HgNa₂Cs₂Sb₂ in #166 / DFT (PBEsol) / average volume per atom 43.5 Å^3/atom
Ga2B4N3P3 in P3m1 / DFT (r2SCAN) / average volume per atom 11.2 Å^3/atom
TaScCa₂O₆ in #225 / hybrid DFT (HSE06) / average volume per atom 12.9 Å^3/atom
CuCNS in P63mc, -1.5% uniaxial strain along [11-20] / DFT (PBEsol) / average volume per atom 16.6 Å^3/atom; vs observed: unstrained CuCNS (Pbca): volume 16.53 Å³/atom (diffraction)
cadmium diarsenide (CdAs₂) in #98, +1.6% biaxial strain parallel to (100) / DFT (PBEsol) / average volume per atom 24.7 Å^3/atom
Al₅As₄Sb in #82 / r2SCAN+D3(BJ) / average volume per atom 23.8 Å^3/atom
Ni₄Co₄N in #139, uniaxially strained by +3.6% along [001] / hybrid DFT (HSE06) (remark: doubtful) / average volume per atom 11.2 Å^3/atom
Cd₅ZnBa₅ in #38, +2% biaxial strain parallel to (001) / hybrid DFT (HSE06) / average volume per atom 37.4 Å^3/atom